At the PBEsol level, LiNaSeO$_{4}$ [I$\bar{4}$, tetragonal] (remark: doubtful) shows a directionally averaged hole effective mass (harmonic mean) of 8.254 mₑ.

According to r2SCAN, SnGeSi4 [Imm2] has a conduction-band effective mass of 0.29 mₑ.

According to HSE06, Mo$_{2}$Y$_{5}$LaO$_{12}$ [P1, triclinic] (remark: doubtful) has a directionally averaged hole effective mass (harmonic mean) of 4.300 mₑ.

According to r2SCAN, BaPb3Sb2O [I4mm] has a formation energy of -0.71 eV/atom.

According to PET-OMat-S (machine-learned potential), TaGeAs [P3$_{2}$12, trigonal] has a Voigt–Reuss–Hill shear modulus of 66.56 GPa, a polycrystalline Young's modulus (Hill) of 173.2 GPa, a maximum phonon frequency at Γ (simulation cell) of 221.3 1/cm, a ΔE$_{mix}$ vs. P6222 TaGe$_{2}$ and P6222 TaAs$_{2}$ of 15.22 meV/atom, a ν (Hill average) of 0.301 and a polycrystalline longitudinal sound velocity of 4.641 km s⁻¹.

According to HSE06, ordered Hg$_{0.8}$Cd$_{0.2}$Se$_{0.4}$Te$_{0.6}$ [Imm2, orthorhombic] (+0.5% (010) biaxial strain) has a theoretical VBM–CBM gap of 0.00 eV.

At the r2SCAN level, MgAgAs-type NiLuSb shows an average volume per atom of 20.1 Å^3/atom. In the lab, it shows a volume of 20.04 Å³/atom (diffraction).

At the r2SCAN level, PtK$_{2}$S$_{2}$ [Immm, orthorhombic] shows a lowest zone-centre optic mode frequency (negative when imaginary) of 90.22 1/cm, an average ε$_{∞}$ of 4.968 and a n$_{∞}$ (orientational average) of 2.229.

According to r²SCAN+rVV10, cesium hexafluoroosmate(V) (CsOsF$_{6}$) [R$\bar{3}$m, rhombohedral] has a magnetization M of 0.38 μB/atom.

According to AM05, ordered Sr$_{0.5}$Ca$_{0.5}$S [R$\bar{3}$m, rhombohedral] (+3% (10$\bar{1}$0) biaxial strain) has an E$_{strain}$ of 14.46 meV/atom and an average in-plane stress (tensile positive) of 2.979 GPa.

According to r2SCAN, YRhF6 [#148] has a static ε$_{r}$ of 5.7.

At the PBEsol level, Ni2AlSi [Fm-3m] (on the lattice of Ru2AlSi) (remark: without LO-TO splitting) shows an ω$_{max}$(Γ) of 264 1/cm.